DFT results

With r²SCAN+U+rVV10, we obtain for rhombohedral Cr2Ru2O11 [No. 166] an average volume per atom of 13.2 Å3/atom.
With DFT (r2SCAN), we obtain for trigonal GeS2 [No. 164] an average volume per atom of 21.0 Å3/atom. In the lab, GeS2 (I-42d) shows a volume of 22.88 Å³/atom (diffraction).
Calculations on Y2MoO6 [Ccce] with r²SCAN+rVV10 yield a calculated density of 5.36 g/cm3 and a cohesive energy of the solid of 6.77 eV per atom.
Calculations on orthorhombic MgSc2O4 [No. 55] with DFT (r2SCAN) yield a G of 84 GPa and an elastic modulus of 217 GPa.
With r²SCAN+rVV10, we obtain for orthorhombic GaCrGeS5 [No. 31] a formation enthalpy of -0.72 eV per atom.
Calculations on monoclinic CoAl2 [No. 15] (no spin) with DFT (r2SCAN) yield a formation enthalpy of -0.34 eV per atom.
With DFT (r2SCAN), we obtain for orthorhombic WNiCu2 [No. 26] a theoretical E_gap of 0.00 eV.
With r²SCAN+U, we obtain for cubic Cu3Nb2Tc2O12 [No. 201] an average volume per atom of 11.0 Å3/atom.
With DFT (r2SCAN), we obtain for tetragonal Ca3Sb2S3 [No. 129] a formation enthalpy of -1.73 eV per atom.
Calculations on CuIrO2 [Cm] with DFT (r2SCAN) yield an average volume per atom of 11.0 Å3/atom.
With DFT (r2SCAN), we obtain for monoclinic Ag3PdGaO4 [No. 11] a magnetic moment of 0.00 μB/atom.
With DFT (r2SCAN), we obtain for triclinic BaGeO2(SO4) [No. 2] a magnetic moment of 0.00 μB/atom.